Calculated properties

r²SCAN+SOC predicts that Sc2SbTe(11-20) surface (space group R-3m) (8.2 Å slab) (remark: doubtful: it includes the strain energy of another functional's geometry) has a surface energy σ of 0.9 J/m2.
DFT (PBEsol) predicts that ordered Cd0.2Zn0.8Te (space group Cm) has an electron effective mass of 0.08 m₀.
DFT (PBEsol) predicts that Mo-site Ta (8-fold site) in Nb3WMo4 (space group P4/mmm) (Ta doping level: 25%) has a density of states N(E) averaged over approximately EF ± 0.4 eV of 0.696 states/eV per atom.
DFT (PBEsol) gives the (0001) surface of Fe7Ni2 (space group P-3m1) (21.9 Å film) a work function Φ of 4.1 eV.
DFT-LDA predicts that Mo-site Sb in WMoS2Te2 (space group P2_1/m) (1/4 substitution) (remark: doubtful: it includes the strain energy of another functional's geometry) has a substitution energy E_sub of 3.7 eV.
r²SCAN+SOC gives Se-site Te in Y4CuSeS2 (space group P2/m) (1/4 substitution) a density of states N(E) averaged over approximately EF ± 0.4 eV of 0.506 states/eV per atom.
r2SCAN meta-GGA predicts that C substituting for P (next to 2 Pd and 2 Si) in PdSi2P3 (space group Imm2) (1 in 15) (remark: doubtful: the average over energy may be far from the value at the Fermi level itself, and can even change the other way) has a density of states N(E) averaged over approximately EF ± 0.4 eV of 0.187 states/eV per atom.
HSE06 hybrid DFT gives Nb-site Hf (8-fold site) in TaNb6Ru7 (space group P-1) (1/12 substitution) a substitution energy E_sub of -0.8 eV.
r2SCAN meta-GGA predicts that Pt-site Ni (site 1 of 4) in Ti2Pt9Ge (space group P4/mmm) (1/18 substitution) has an a-axis lattice constant of 3.915 angstrom, a unit-cell parameter c of 11.68 angstrom, an average bond length at the dopant site (12 nearest neighbors) of 2.752 angstrom and a volume change per atom of -1.413 %.
HSE06 hybrid DFT predicts that a (100)-oriented slab of ZrIrSi (ca. 13 Å thick, outermost silicon exchanged for tin) has a theoretical E_gap of 0.0 eV.
MS-B86bl gives Ra2PbTeO6 (space group Fm-3m) (remark: doubtful: it includes the strain energy of another functional's geometry) an enthalpy of formation of -1.8 eV per atom.
rMS-RPBEl predicts that a free-standing 2D crystal of 4Hb-TaS2 (thickness 1 layer) has a work function Φ of 4.9 eV. In experiments on TaS2 (P-3m1), the work function is 5.2 eV.